Calculated properties

LaLuO3 (space group R-3c), P = 4 GPa by PBEsol => cell parameter a 5.904 Å, c-axis lattice parameter 14.05 Å, D_calc 8.502 g/cm3, nearest-neighbor distance averaged over all atoms 2.195 Å, shortest bond length from La to its first coordination sphere 2.297 Å, distance from La to its farthest first-shell neighbor 2.297 Å
SnReS4 (space group P2/m), P = 4 GPa by r2SCAN+rVV10 => cell parameter a 5.241 Å, cell length b 3.339 Å, c-axis lattice parameter 6.426 Å, D_calc 6.405 g/cm3, nearest-neighbor distance averaged over all atoms 2.404 Å, shortest bond length from Sn to its first coordination sphere 2.569 Å
6R-CaGe2 (space group R-3m) by PBE => cell parameter a 4.053 Å, c-axis lattice parameter 30.40 Å, D_calc 4.269 g/cm3, nearest-neighbor distance averaged over all atoms 2.729 Å, shortest interatomic distance involving Ca 3.032 Å [measured: a = 3.99, c = 30.645 Å (6-layer polytype, powder, X-ray diffraction)]
NbSe2, ultrathin sheet by PBEsol => cell parameter a 3.421 Å, nearest-neighbor distance averaged over all atoms 2.588 Å, separation of the outermost nuclei along the surface normal 3.343 Å